Formula  Symmetry  System  Functional  Remark  Result  expt.
tetragonal CdMg₂Se₄Zn  P4/mmm, #123  -2.25% (110) biaxial strain, out-of-plane dimension fixed  r2SCAN  -  strain energy per atom 11.76 meV atom⁻¹; mean biaxial stress (tension positive) -4.234 GPa  -
Ge2BiSb3Se8  C222  -  PBE  -  ρ_calc 5.926 g/cm^3; average nearest-neighbor distance 2.853 Å; lattice constant a 8.159 Å; length of lattice vector b 11.38 Å; unit-cell edge length c 8.159 Å; average distance from the Se site to its first coordination shell 2.878 Å  -
trigonal CNNb₂  P3m1, #156  +1.5% isotropic strain within the (0001) plane  PBE  -  density of electronic states g(E) within roughly 0.2 eV on either side of the Fermi level 0.628 states/eV per atom  -
YScAlN3  Imm2  at 12 GPa  SCAN  -  computed direct gap E_g,dir 1.351 eV  -
cubic titanium monosulphide (TiS)  F4̄3m, #216  -  r2SCAN  doubtful: it includes the strain energy of another functional's geometry  structural energy difference relative to the R3̄m form 375.9 meV atom⁻¹  -
Cu2O  Pn-3m  +2.4% biaxial strain in the (110) plane, other dimensions held  PBEsol  -  hole effective mass m_h* harmonically averaged over directions 0.412 m_e; mean biaxial stress (tension positive) 5.679 GPa  unstrained Cu2O (Pn-3m): hole mass = 0.56 m_e
hexagonal CdSe₂Zn  P6₃mc, #186  +3% isotropic strain within the (0001) plane  PBEsol  -  out-of-plane strain ε_⊥ for the (0001) orientation -2.167 %  -
CrP  P63/mmc  started as NiAs type  r2SCAN  -  density of electronic states g(E) within roughly 0.2 eV on either side of the Fermi level 0.550 states/eV per atom; mean Fermi velocity ⟨v_F⟩ 3.752 10⁵ m/s; G_VRH 154.1 GPa; Hill-averaged Young's modulus 369.5 GPa; structural energy difference relative to the Pnma form 22.17 meV atom⁻¹  -
zinc blende GeSi  F4̄3m, #216  -  GFN1-xTB (tight binding)  -  average volume per atom 23.1 Å^3/atom  -
rhombohedral Cd₂SeTe₄Zn₃  R3m, #160  -0.8% uniaxial deformation along [11̄00]  PBEsol  -  average electron effective mass 0.07 m_e  -
AuNiZn2  Fm-3m  -  PW91  -  density of electronic states g(E) within roughly 0.2 eV on either side of the Fermi level 0.436 states/eV per atom; mean Fermi velocity ⟨v_F⟩ 8.118 10⁵ m/s  -
trigonal IrNiPd₂Si₂  P3m1, #156  -  PBEsol  -  average volume per atom 13.8 Å^3/atom  -
hexagonal Se₂Te₂VW  P6̄m2, #187  -  PBE  doubtful: it includes the strain energy of another functional's geometry  ΔH_f -0.33 eV/atom  -
C15 MgZn₂  Fd3̄m, #227  -  MACE-MPA-0 (machine-learned potential)  -  lowest zone-center optical phonon frequency (negative if imaginary) 60.23 1/cm  -
Ruddlesden–Popper La₂Na₂O₁₀Ti₃  -  +4.5% isotropic strain within the (001) plane  r2SCAN  -  average electron effective mass 0.69 m_e  -
orthorhombic MoW  Cmmm, #65  -  rSCAN  -  density of electronic states g(E) within roughly 0.2 eV on either side of the Fermi level 0.494 states/eV per atom  -
tetragonal AsB₂Sb  P4̄m2, #115  +2% isotropic strain within the (001) plane  HSE06  -  computed direct gap E_g,dir 1.335 eV  -
T1-phase sodium metaniobate  -  -3% isotropic strain within the (001) plane  PBEsol  -  strain energy per atom 19.89 meV atom⁻¹; mean biaxial stress (tension positive) -9.118 GPa  -
Cs2SiF6  Fm-3m  -  r2SCAN  -  lowest zone-center optical phonon frequency (negative if imaginary) 67.61 1/cm  -
tetragonal Mg₂N₄SiSn  I4̄, #82  P = 8 GPa  PBEsol  -  lattice constant a 4.645 Å; unit-cell edge length c 8.629 Å; ρ_calc 4.485 g/cm^3; average nearest-neighbor distance 1.859 Å; minimum first-shell distance around Sn 2.038 Å; maximum first-shell bond length around tin 2.038 Å  -
Cu3Au-type Pt₃Ti  -  -  r2SCAN  -  lowest zone-center optical phonon frequency (negative if imaginary) 102.2 1/cm  -
D019 Fe₃Ge  P6₃/mmc, #194  -  MACE-MPA-0 (machine-learned potential)  -  average volume per atom 12.1 Å^3/atom  volume = 12.21 Å³/atom (diffraction)
Mg3ZnO4  Pmm2  +0.75% biaxial strain in the (010) plane  HSE06@PBE  -  computed direct gap E_g,dir 4.451 eV  -
trigonal B₃PSb₂  P3m1, #156  +1% isotropic strain within the (0001) plane  PBEsol  -  average electron effective mass 0.36 m_e  -
Sr2GaTaO6  Fm-3m  +2% biaxial strain in the (110) plane  RPBE  -  computed direct gap E_g,dir 3.865 eV  -
tetragonal AsRbSeZn₂  I4̄m2, #119  -  PET-OMAD-S+D3(BJ) (machine-learned potential)  -  average volume per atom 26.9 Å^3/atom  -
tetragonal Mn₆N₂PtRu  P4/mmm, #123  +2% isotropic strain within the (110) plane  PBE  doubtful  density of electronic states g(E) within roughly 0.2 eV on either side of the Fermi level 0.702 states/eV per atom; spin polarisation near the Fermi level 18.01 %; maximum local spin moment 3.310 μB; strain energy per atom 8.671 meV atom⁻¹; mean biaxial stress (tension positive) 6.184 GPa  -
low cristobalite (silicon(IV) oxide)  -  shear strain of +6.75% between the [001] and [100] directions  LDA  -  strain energy per atom 13.28 meV atom⁻¹; σ_shear 4.189 GPa  -
tetragonal Co₃Cu₃FeMo  P4̄m2, #115  -  MACE-MPA-0 (machine-learned potential)  -  lowest zone-center optical phonon frequency (negative if imaginary) 113.6 1/cm  -
monoclinic Br₂SeSi  C2/m, #12  same cell size and shape as SiTeBr₂  rVV10  -  average nearest-neighbor distance 2.380 Å; average distance from the Se site to its first coordination shell 2.259 Å  -
BaPd2PSb  P4mm  -  MACE-MPA-0 (machine-learned potential)  -  C44 27.13 GPa  -
tungsten(IV) sulfide (WS₂)  -  isolated sheet, +0.5% uniaxial strain along the shortest lattice vector  r2SCAN  -  EA 4.06 eV  -